When CaLaMg4Cu4 (P-1, no. 2) is calculated with r2SCAN, the DOS within ~0.2 eV of E_F is 0.493 states/eV per atom. When ZrSnPtS6 (P3m1, no. 156) ((0001)-plane biaxial strain: +1%) is calculated with ωB97X, the theoretical band gap is 5.82 eV. When Ni7AuAl4 (Pm, no. 6) is calculated with r2SCAN, the density is 8.338 g/cm³, the nearest-neighbor distance averaged over all atoms is 2.408 Å, the lattice parameter a is 5.042 Å, the unit-cell parameter b is 3.774 Å, the unit-cell edge length c is 7.493 Å and the lattice angle β of the conventional cell is 91.63 °. When CuNbO3 (P21/c) (-2% biaxial strain in the (001) plane) is calculated with evGW@r2SCAN, the theoretical direct gap E_g,dir is 1.752 eV and the median of the optical transition energies is 5.986 eV. In experiments on unstrained CuNbO3 (C2/m), the smallest direct gap is 2.09 eV (powder, diffuse reflectance).